Calculated properties

| crystal | space group | case | method | remark | result | experiment |
|---|---|---|---|---|---|---|
| V4MoAl | P4/mmm | - | DFT-PBEsol | - | D(E) averaged from about 0.2 eV below to about 0.2 eV above EF 0.806 states/eV per atom; polycrystalline shear modulus in the Voigt-Reuss-Hill approximation 58.19 GPa; E_Hill 158.3 GPa; C11 301.1 GPa; C12 146.2 GPa; C13 133.9 GPa | - |
| AuAg2Sn2Sb | R-3m | - | DFT-r2SCAN | - | formation enthalpy 0.23 eV atom⁻¹ | - |
| HfSi2GeO8 | Cmm2 | - | PET-OMat-S (machine-learned potential) | - | lowest optical phonon frequency at Γ (imaginary shown as negative) 57.87 cm⁻¹ | - |
| MgZn2S2Se | I-4m2 | - | DFT-r2SCAN | - | mean atomic volume 21.6 Å³ per atom | - |
| Pt3Au | P4/mmm | - | DFT-r2SCAN | - | (ρλ)_ab 5.658 10⁻¹⁶ Ω m²; (ρλ)_c 6.726 10⁻¹⁶ Ω m² | - |
| ScHfZnGa | P4mm | - | MS0 | - | formation enthalpy -0.44 eV atom⁻¹ | - |
| La2GaGe | Fm-3m | - | DFT-HSE06 | - | lowest optical phonon frequency at Γ (imaginary shown as negative) 109.9 cm⁻¹ | - |
| zirconium carbide | P6/mmm | in the ZrO lattice | DFT-r2SCAN | - | lowest optical phonon frequency at Γ (imaginary shown as negative) 97.84 cm⁻¹ | - |
| MoTa2V3C3 | P3m1 | - | optPBE-vdW | - | D(E) averaged from about 0.2 eV below to about 0.2 eV above EF 0.472 states/eV per atom | - |
| TiSi3C4 | P3m1 | - | DFT (LDA) | - | conduction-band effective mass 0.99 m0 | - |
| GaAl2P2N | Imm2 | - | DFT-PBEsol | doubtful | static εr 13.7 | - |
| As2CuO4 | P4/ncc | - | r2SCAN+D3(BJ)-ATM | not the ground state | max. atomic spin moment ms 0.640 μ_B | - |
| Na2PtI4Br2 | P-1 | - | r2SCAN+D3(BJ) | - | directionally averaged hole effective mass (harmonic mean) 0.699 m0; ω_max(Γ) of the simulation cell 214.8 cm⁻¹; mixing energy relative to Na2PtI6 and Na2PtBr6 in the R-3 structure 6.530 meV per atom | - |
| Tl3TaS4 | I-43m | - | DD-RSH-CAM | - | calculated band-gap energy 3.56 eV | optical gap 2.6 eV (optical transmittance edge) |
| CaO | P63/mmc | - | rigid-ion Morse (force field) | without LO-TO splitting | top zone-centre optical mode 632 cm⁻¹ | CaO (Fm-3m): highest zone-centre phonon 295 cm⁻¹ (infrared dielectric response) |
| Ta2Co | I4/mcm | - | EAM (force field) | - | lowest optical phonon frequency at Γ (imaginary shown as negative) 68.19 cm⁻¹ | - |
| Pb2Zn3Se3Te2 | R3m | in the Cd2Zn3Se3Te2 lattice | DFT-PBEsol | - | lowest optical phonon frequency at Γ (imaginary shown as negative) -37.25 cm⁻¹ | - |
| Y2C3N6 | C2/m | - | MN12-SX | - | calculated band-gap energy 3.33 eV | - |
| NbIn2 | P4/mmm | - | PET-MAD-S 1.6 (machine-learned potential) | - | formation enthalpy -0.11 eV atom⁻¹ | - |
| AlHBr | Immm | - | DFT-PBEsol | without LO-TO splitting | top zone-centre optical mode 4074 cm⁻¹ | - |
| LaIrSb | I41md | - | DFT-PBEsol | - | resistivity ρ at 300 K 109.5 uOhm cm | - |
| lithium oxide | Fm-3m | - | DFT-PBEsol | - | mean atomic volume 8.0 Å³ per atom | volume 8.22 Å³/atom (diffraction) |
| CaLaZnSbO6 | Cm | - | DFT-PBEsol | doubtful | directionally averaged hole effective mass (harmonic mean) 0.988 m0 | - |
| Ca2Os2Si2C | C2/m | - | DFT-r2SCAN | - | formation enthalpy -0.59 eV atom⁻¹ | - |
| Au5Cu | P4/mmm | - | WC | - | D(E) averaged from about 0.2 eV below to about 0.2 eV above EF 0.301 states/eV per atom | - |
| rock-salt HfN | Fm-3m | -2.4% uniaxial strain along [111] | HISS+SOC | - | D(E) averaged from about 0.2 eV below to about 0.2 eV above EF 0.237 states/eV per atom; avg. Fermi velocity vF 13.15 10⁵ m/s; E_strain 7.871 meV per atom; uniaxial tensile stress (negative in compression) -9.285 GPa | - |
| NaRb2TlF6 | R-3 | -0.75% biaxial strain in the (0001) plane | DFT-PBEsol | - | static εr 10.3 | - |
| D022 VAl3 | I4/mmm | -1.6% uniaxial strain along [100] | DFT (LDA) | - | calculated band-gap energy 0.00 eV | - |
| WAlS4 | Cmmm | - | HISS | - | mean atomic volume 18.8 Å³ per atom | - |
| In2Ti2O7 | C2/m | -3% (001) biaxial strain | DFT-HSE06 | - | calculated band-gap energy 4.85 eV | - |
| Hf6Mn3Ni2Ir | Immm | - | DFT-PBEsol | - | polycrystalline P-wave velocity 4.526 km s⁻¹; aggregate shear-wave velocity VS 2.308 km s⁻¹; θD^el 308.4 K | - |
| InAl2N3 | P-3m1 | uniaxial [1-100] strain of +3% | PET-OMat-S (machine-learned potential) | - | mean atomic volume 10.1 Å³ per atom | - |